Computed values

Calculations on orthorhombic MgO3Si (Imm2) with rigid-ion Morse (force field) yield a softest optical mode frequency at q = 0 (negative if unstable) of -107.8 cm^-1.

With DFT (PBE), we obtain for monoclinic InO6Sr2Ta (C2/m) (+1% (100) biaxial strain) a theoretical direct band gap of 3.730 eV. In the lab, unstrained InO6Sr2Ta (P21/c) shows a band gap of 3.84 eV (powder, diffuse reflectance).